First-principles data

1. tetragonal Mn3Co4Ge (space group P4/mmm, tetragonal): r²SCAN enthalpy of formation -0.2 eV/atom
2. tetragonal MgGa2Te4 (space group P-42m, tetragonal): PBEsol cell volume per atom 31 Å³ per atom
3. beta-oxygen (O), at p = 0.5 GPa: r2SCAN+D3(BJ) magnetic moment 1.0 μB/atom
4. tetragonal IrMn (space group P4/mmm, tetragonal), under biaxial strain of +1.5% in the (001) plane, other dimensions fixed: r²SCAN magnetic moment 0.0 μB/atom
5. triclinic Zr3VTa6Si8 (space group P1, triclinic): PBEsol enthalpy of formation -0.8 eV/atom
6. orthorhombic PdCu4 (space group Immm, orthorhombic): BEEF-vdW electronic DOS in a window of about ±0.2 eV centered on the Fermi energy 0.314 states/eV per atom
7. alpha-cadmium sulphate (space group Pmn2_1, orthorhombic): LDA (remark: doubtful: it includes the strain energy of another functional's geometry) enthalpy of formation -1.7 eV/atom; vs experiment: formation enthalpy = -926.17 kJ/mol (298 K)
8. tetragonal WNi5Al4 (space group P4/mmm, tetragonal), biaxially strained by -3% in the (001) plane: r²SCAN (remark: doubtful) energy difference ΔE with respect to the unstrained lattice 13.55 meV atom⁻¹
9. Cu4AuSn (space group C2): PBEsol enthalpy of formation 0.0 eV/atom
10. rhombohedral GeBi2Se2Te2 (space group R-3m, rhombohedral): mBEEF calculated energy band gap 0.0 eV
11. trigonal W4CoRhAl6 (space group P-3m1, trigonal): LDA electronic DOS in a window of about ±0.4 eV centered on the Fermi energy 0.467 states/eV per atom
12. trigonal HfMoS2Te2 (space group P3m1, trigonal): r2SCAN+D3(BJ) electronic DOS in a window of about ±0.2 eV centered on the Fermi energy 0.283 states/eV per atom
13. CTe2 (space group Pbcn), +1.2% biaxial strain in the (001) plane: r2SCAN+D3(BJ) hole eff. mass (directional harmonic avg.) 0.522 m_e, energy difference ΔE with respect to the unstrained lattice 0.416 meV atom⁻¹, average in-plane stress (tensile positive) 0.155 GPa
14. trigonal SrAg2C2O6 (space group P-3, trigonal): HSE06+BSE binding energy of the lowest Q = 0 exciton 1.220 eV, photon energy of the first optically allowed exciton resonance 3.503 eV, refractive index n at 589 nm with electron-hole interaction 1.822
15. Pb2RuTaO6 (space group P4/mmm): r²SCAN enthalpy of formation -1.8 eV/atom
16. tetragonal Co2Pt3Ni2 (space group I4mm, tetragonal), -1.2% uniaxial deformation along [110]: HSE06 (remark: doubtful: the cell isn't fully relaxed) calculated energy band gap 0.0 eV
17. NiPtF6 (space group R-3): PBEsol cell volume per atom 12 Å³ per atom; vs experiment: volume = 12.00 Å³/atom (diffraction)
18. Sr2MnBr6 (space group R-3): r²SCAN maximum local spin moment 4.513 μB
19. cubic Mo3Fe (space group Pm-3n, cubic): LDA electronic DOS in a window of about ±0.2 eV centered on the Fermi energy 1.589 states/eV per atom, maximum local spin moment 0.001 μB
20. tetragonal BaLuTe2Br (space group P4/mmm, tetragonal): rSCAN calculated Eg^dir 1.652 eV
21. hexagonal Ni7Ag2 (space group P-62m, hexagonal), in the Ni7Cu2 lattice: PBEsol nearest-neighbor distance averaged over all atoms 2.337 Å, average Ag-site bond length (11 nearest neighbors) 2.478 Å
22. tetragonal MgHgSn2As4 (space group I-4, tetragonal): PBEsol enthalpy of formation -0.1 eV/atom
23. trigonal In3Al3P4As2 (space group P3m1, trigonal): MS0 cell volume per atom 24 Å³ per atom
24. triclinic C32H30O8S2 (space group P-1, triclinic), at p = 0.5 GPa: HSE06+D3(BJ) (remark: doubtful: the cell isn't fully relaxed) calculated energy band gap 1.2 eV